First-principles data

- tetragonal MgYPd$_{2}$ (110) (space group P4/mmm), 4.8 Å thick layer: hybrid DFT (HSE06) theoretical E$_{gap}$ 0.0 eV
- MoCr7 (space group R-3m), V substituting for Cr (site 3 of 3), 1 in 28: DFT (PBEsol) density of states within about 0.4 eV of the Fermi energy 0.784 states/eV per atom
- Ti$_{2}$InN, (11-20)-cut slab, ca. 9 Å thick, in the ordered crystal's own setting: DFT (PBEsol) density of states within about 0.2 eV of the Fermi energy 0.576 states/eV per atom
- B11 TiAg, Pb$_{\mathrm{Ti}}$, 1 of 16 replaced: DFT (r2SCAN) density of states within about 0.4 eV of the Fermi energy 0.538 states/eV per atom
- cubic Cu$_{3}$Si (311) (space group Pm-3m), 9.7 Å thick layer: PET-OMAD-S (machine-learned potential) surface energy γ 1.6 J m-2
- trigonal Cd$_{3}$Zn$_{3}$SSe$_{5}$ (space group P3m1), In$_{\mathrm{Cd}}$ (site 3 of 3), 1 of 9 replaced: DFT (r2SCAN) substitutional energy 1.1 eV
- triclinic Re$_{2}$SSe$_{2}$Te (space group P-1): LAK (remark: doubtful: it includes the strain energy of another functional's geometry) formation enthalpy -0.4 eV per atom
- tetragonal HfCu$_{2}$ (110) (space group I4/mmm), 9.2 Å thick layer: DFT (r2SCAN) mean distance to the closest neighbouring atom 2.621 Å, height difference between the highest and lowest nuclei in the film 7.024 Å, smallest interatomic separation 2.589 Å
- Sr4NiPd3Se8 (space group C2/m): DFT (r2SCAN) average distance from Pd to its 4 nearest neighbors 2.484 Å, average distance from Ni to its 4 nearest neighbors 2.377 Å
- orthorhombic Sr$_{3}$ZnIn (space group Cmcm): DFT (r2SCAN) a-axis length 5.724 Å, lattice parameter b 22.22 Å, lattice parameter c 5.719 Å, crystallographic density D$_{x}$ 4.046 g/cc, mean distance to the closest neighbouring atom 3.417 Å, smallest interatomic separation 3.398 Å
- trigonal GeTe (space group P3m1), two-dimensional structure, 1L: HSE03+SOC theoretical E$_{g}$^dir 2.355 eV
- Ta2NbWC4 (space group P4mm): v2-sregTM density of states within about 0.2 eV of the Fermi energy 0.353 states/eV per atom
- orthorhombic ordered Sn$_{0.125}$Si$_{0.375}$Ge$_{0.5}$ (space group Fmm2), In$_{\mathrm{Sn}}$, 1 of 4 replaced: DFT (PBEsol) theoretical widest band gap in the vicinity of the Fermi level 0.248 eV, theoretical energy separation between the highest filled and lowest empty states 0.000 eV
- orthorhombic Y$_{6}$CoCu$_{5}$ (space group Immm): DFT (r2SCAN) formation enthalpy -0.2 eV per atom
- Li2OsCl6 (space group R-3), Ta substituting for Os, 1 in 4: DFT-LDA (remark: doubtful: it includes the strain energy of another functional's geometry) substitutional energy -4.9 eV
- NiAs-type SnCu (space group P6$_{3}$/mmc): DFT (PBEsol) volume 18 Å^3/atom; vs measured: volume 19.33 Å³/atom (diffraction)
- cubic Ir$_{7}$Si (space group Fm-3m), Vac$_{\mathrm{Si}}$ (q = 0), 32-atom simulation cell: DFT (r2SCAN) mean outward displacement of first-shell atoms from the defect site 0.006 Å, greatest distance moved by any host atom 0.006 Å
- Sc2VPt9 (space group P4/mmm), neutral Pt-on-Sc antisite, 24-atom cell: DFT (r2SCAN) density of states within about 0.4 eV of the Fermi energy 0.781 states/eV per atom, spin polarization near E$_{F}$ 13.93 %
- In4AlN3P2 (space group R3m): DFT (r2SCAN) formation enthalpy -0.2 eV per atom
- tetragonal Heusler Rh$_{2}$CoSb (100), 3.9 Å thick layer: PBEsol+SOC (remark: doubtful: it includes the strain energy of another functional's geometry) surface energy γ 1.9 J m-2
- AuBiO$_{2}$, (001)-cut slab, ca. 12 Å thick, in the ordered crystal's own setting: DFT (PBEsol) electron affinity χ 3.4 eV
- BeCu2SiSe4 (space group Amm2): DFT (r2SCAN) theoretical E$_{gap}$ 0.0 eV
- orthorhombic Sc$_{3}$TiN$_{4}$ (space group Cmmm), Vac$_{\mathrm{Ti}}$ (q = 0), 32-site supercell, all Δμ = 0 relative to the elemental phases: hybrid DFT (HSE06) (remark: doubtful: it includes the strain energy of another functional's geometry) E$_{f}$ 5.3 eV
- monoclinic PbSnBeSe$_{3}$ (space group P2$_{1}$/m): PET-OMat-S (machine-learned potential) volume 28 Å^3/atom